First-principles data

Measurements on NiS (R3m) find a volume of 13.96 Å³/atom (diffraction). DFT-PBEsol gives millerite (NiS) a volume of 13.2 Å³ per atom. DFT-r2SCAN predicts that orthorhombic In6AlGaTe8 (No. 38) has an electron band mass of 0.25 m0. Measurements on MoS2 (P63/mmc) find an electron affinity of 4 eV. DFT-HSE06 predicts that a 2D slab of 3R-MoS2 (No. 160) (2L) (remark: doubtful: the step to a band edge, which was taken from another method's bands, may not hold here) has an E_vac − E_CBM of 3.96 eV. In the lab, bulk CuCl (F-43m) shows a band gap of 3.4 eV. HSEsol predicts that zinc-blende CuCl(110) (No. 216) (5.8 Å thick film) (remark: doubtful: the cells may differ in a second way, such as a distortion that only some of them made, so their differences needn't come from the stated change) has a theoretical E_g of 3.01 eV. DFT-PBEsol gives monoclinic In8Ga2PNAs8 (No. 5) a volume of 25.2 Å³ per atom. DFT (LDA) gives monoclinic CsK3Se6 (No. 8) a volume of 28.8 Å³ per atom. PET-OMat-S (machine-learned potential) predicts that a neutral N vacancy in rhombohedral ZnSiN2 (No. 166) (28-atom host supercell, chemical potentials taken from the elemental phases) has a defect formation enthalpy ΔH_f of 2.67 eV. DFT-PBE gives hexagonal Li5Mg (No. 189) a theoretical E_g of 0.00 eV. PET-OMat-S (machine-learned potential) predicts that TiNb5Cr2C4 (Pm) has a compression modulus of 211 GPa. When unstrained SnO (P4/nmm) is measured, a = 3.849, c = 4.894 Å (296 K, diffraction). PBE+D3(BJ) predicts that α-SnO (P4/nmm) (under -0.75% of biaxial strain in the (001) plane) has an a of 3.808 Å and a unit cell dimension c of 4.785 Å. In experiments on Mo2S3Se (alloy, P63/mmc), the optical gap is 1.79 eV (1 layer, photoluminescence). DFT-HSE06 predicts that Bi substituting for Se in Mo2S3Se (P3m1) (1 in 4) has a theoretical widest band gap in the vicinity of the Fermi level of 0.779 eV and a theoretical energy separation between the highest filled and lowest empty states of 0.000 eV. DFT-PBEsol predicts that cubic TiNiSi(110) (No. 216) (7.8 Å thick film) has an IP of 4.14 eV.